ordered Bi₂Se₀.₅S₂.₅ (Pm), atomically thin sheet, 3-layer by revPBE+D3 (remark: doubtful) -> electron affinity 5.00 eV
FeNiPt₂(110) surface (Pmmm), 8.6 Å slab by LDA -> magnetization M 1.03 μB per atom
Fe₂PdPt (Pmmm) by PBE -> magnetization M 1.62 μB per atom
GaIn₂P₂Sb(112̄0) surface (P3m1), 6.4 Å slab by r²SCAN -> calculated lowest direct band-gap energy E_dir 0.723 eV
Mg3ZnO4 (P2/m), Cu substituting for Zn, 1 in 4 by PBE -> total spin magnetic moment of the cell 1 Bohr magnetons, maximum atom-resolved spin moment 0.586 Bohr magnetons
rhombohedral LiNbO₃(112̄0) surface (R3c), 7.7 Å slab by PBE -> electron affinity 4.29 eV [experiment: LiNbO3 (R3c): electron affinity 1.5 eV]
ordered Mg₀.₅Cd₀.₅Te(110) surface (I4̄2d), 4.6 Å slab by LDA (remark: doubtful: it includes the strain energy of another functional's geometry) -> surface formation energy 0.40 J/m²
CaMg2Bi2 (P-3m1), neutral Mg-on-Ca antisite, 30-atom cell, from the pure elements by SevenNet-0 (machine-learned potential) -> E_form 1.73 eV
TiGeO4 (Cmmm) by HSEsol -> calculated Eg 2.75 eV
Zn2NCl (P3m1), sheet, 4 layers by PBE+D3(BJ) -> mean nearest-neighbour distance 2.053 Å, height difference Δz between the highest and lowest atoms 22.97 Å, mean interlayer d-spacing 6.480 Å
AlAsGaN(112̄0) surface (P3m1), 10.8 Å slab by PBE -> surface formation energy -0.05 J/m²
α-GeSe (Pnma), sheet, 1 layer by rev-vdW-DF2 -> VBM depth below vacuum 4.67 eV [experiment: GeSe (orthorhombic (GeS-type, Pnma)): ionisation energy 5.47 eV (photoemission)]
Ta2RuCo (P4/mmm), (110) surface, 8.5 Å film by PBE+rVV10L (remark: doubtful: it includes the strain energy of another functional's geometry) -> surface formation energy 2.46 J/m²
MoSeTe, atomically thin sheet by LDA (remark: doubtful) -> electron effective mass 0.58 m_e
CGe₄Si₅ (R3m) by GFN1-xTB (tight binding) -> density of electronic states g(E) within roughly 0.4 eV on either side of the Fermi level 0.096 states/eV per atom
B1 ClLi by PET-OMat-S (machine-learned potential) -> formation enthalpy -1.96 eV per atom [experiment: formation enthalpy -408.8 kJ/mol (cubic, 298 K)]
Ge₂LaPd₂ (I4/mmm), Zr replacing La, 1 out of 5 by PBE -> density of electronic states g(E) within roughly 0.4 eV on either side of the Fermi level 0.564 states/eV per atom
HfPdSi (Pnma), Al substituting for Si, 1 in 8 by PET-OMAD-S+D3(BJ) (machine-learned potential) -> energy of substitution 1.15 eV
As₂Li₅NTi (P4/mmm), vanadium replacing Ti, 1 out of 4 by PBEsol -> density of electronic states g(E) within roughly 0.4 eV on either side of the Fermi level 0.193 states/eV per atom, spin polarisation near the Fermi level 11.53 %, total spin magnetic moment of the cell 0.967 Bohr magnetons
Be₂GaTi₃ (P3̄m1) by PBEsol -> cell volume per atom 13.4 Å3/atom
O₂Ti(B) (C2/m), (001) face, 18.8 Å slab by PBEsol -> electron affinity 4.42 eV [experiment: TiO2 (phase not stated): electron affinity 4.1 eV]
CaH2O2 (P-3m1), sheet, 3 layers by PBE+D3(BJ) -> electron affinity 1.07 eV
Co₉Ta₂Ti (Cmmm) by PBEsol (remark: doubtful: it includes the strain energy of another functional's geometry) -> formation enthalpy -0.27 eV per atom
ordered Cd₀.₅Zn₀.₅S₀.₅Se₀.₅ (P3m1), Ga replacing Cd (next to 1 S and 3 Se), 1 out of 8 by PBE -> energy of substitution 0.63 eV